DFT results

ErCo4In6 (space group I-42m, tetragonal) / PBE / volume: 19.6 Å³ per atom
In2Ga3N2As3 (space group Imm2, orthorhombic) / PBE / volume: 20.3 Å³ per atom
ordered Mo0.75W0.25S2, 2D sheet, +0.8% biaxial strain in its plane / HSE06@PBE / electron affinity: 3.97 eV
MgCu2-type ScAl2 / r2SCAN / volume: 18.0 Å³ per atom
WC-type ZrTe, +1.5% biaxial strain in the (0001) plane / MACE-MPA-0 (machine-learned potential) / volume: 23.9 Å³ per atom [measured: unstrained ZrTe (P-6m2): volume 23.68 Å³/atom (diffraction)]
HfMoCN (space group P3m1, trigonal), +3% biaxial strain in the (0001) plane, other dimensions held / WC / density of states within about 0.2 eV of the Fermi level: 0.456 states/eV per atom / mean Fermi velocity: 3.704 10⁵ m/s / energy relative to the unstrained cell: 41.61 meV/atom / mean in-plane stress, positive in tension: 18.64 GPa
TiMoCN (space group P3m1, trigonal) / PBEsol / lattice constant a: 2.905 Å / lattice constant c: 10.97 Å / density: 7.035 g/cm³ / mean distance to the nearest neighbour: 2.142 Å / shortest distance from N to its first shell of neighbours: 2.156 Å / longest distance from N to its first shell of neighbours: 2.217 Å
ordered CuIn0.75Ga0.25O2 (space group P2/m, monoclinic) / r2SCAN+D3(BJ) / calculated band gap: 0.71 eV
A15 V3Si (space group Pm-3n, cubic) / AM05 (remark: doubtful: the average over energy may be far from the value at the Fermi level itself, and can even change the other way) / density of states within about 0.2 eV of the Fermi level: 1.497 states/eV per atom
Cs2MnI6O18 (space group R-3, rhombohedral) / r2SCAN / largest spin moment on one atom: 2.890 μB
CuCo7 (space group Cmm2, orthorhombic) / PET-OMat-S (machine-learned potential) (remark: without LO-TO splitting) / highest zone-center phonon frequency: 278 cm⁻¹
CdSb (space group Pbca, orthorhombic), +1.5% biaxial strain in the (001) plane / PBE+D3 (remark: doubtful: the gap is so narrow that the bands may be crossed or inverted) / calculated smallest direct gap: 0.365 eV
Cd2HgS2Se (space group P3m1, trigonal), +0.8% biaxial strain in the (0001) plane / PBE / volume: 27.9 Å³ per atom
γ-TeO2 (space group P2_12_12_1, orthorhombic), -0.75% biaxial strain in the (001) plane / PBE / calculated smallest direct gap: 3.122 eV [measured: unstrained TeO2 (alpha-TeO2 (paratellurite), P41212): smallest direct gap 3.79 eV (powder, diffuse reflectance spectroscopy)]
ordered Mg0.5Zn0.5GeO2 (space group Pm, monoclinic), Pm order with 42% unlike pairs / PBE (remark: doubtful: it includes the strain energy of another functional's geometry) / energy relative to the Pm order with 50% unlike pairs: -80.03 meV/atom
HfMoN2 (space group P-6m2), at 6 GPa / LAK / volume: 11.0 Å³ per atom
ZrSSe, 2D sheet / r2SCAN / mean distance to the nearest neighbour: 2.611 Å / height between the outermost atoms: 3.206 Å / lattice constant a: 3.749 Å / lattice constant b: 6.491 Å / mean distance from the Zr site to its 6 nearest neighbours: 2.634 Å
In5AlP5As (space group P3m1, trigonal), +2.4% uniaxial strain along [1-100], other dimensions held / GFN1-xTB (tight binding) / energy relative to the unstrained cell: 4.488 meV/atom / uniaxial stress, positive in tension: 2.307 GPa
tausonite (SrTiO3), -0.75% biaxial strain in the (001) plane / rigid-ion Morse (force field) / energy relative to the unstrained cell: 1.114 meV/atom / mean in-plane stress, positive in tension: -1.996 GPa
Ti3VO8 (space group P-4m2, tetragonal), +1.5% uniaxial strain along [001] / LDA / largest spin moment on one atom: 1.025 μB
ordered Hf0.5Zr0.5O2 (space group I-4m2, tetragonal), +3% shear strain between [110] and [001] / PBEsol / static dielectric constant: 14.5 [measured: Hf0.5Zr0.5O2 (ferroelectric orthorhombic, Pca21): static permittivity 40 (film, 10 nm, C-V measurement)]
wurtzite InAs (space group P6_3mc, hexagonal), +2% biaxial strain in the (0001) plane / r2SCAN+D3(BJ) (remark: doubtful: so small a gap may close between the k-points) / calculated band gap: 0.05 eV [measured: InAs (wurtzite, P63mc): band gap 0.48 eV (nanostructure, 10 K, polarized photocurrent spectroscopy)]
CrFeO3 (space group R32, rhombohedral), +1.5% biaxial strain in the (11-20) plane / PW91 / calculated smallest direct gap: 0.535 eV [measured: unstrained CrFeO3 (alloy, R-3c): band gap 1.67 eV (diffuse reflectance at room temperature)]
Li2HfWO6 (space group R3) / r2SCAN (remark: doubtful: it includes the strain energy of another functional's geometry) / formation energy: -2.82 eV per atom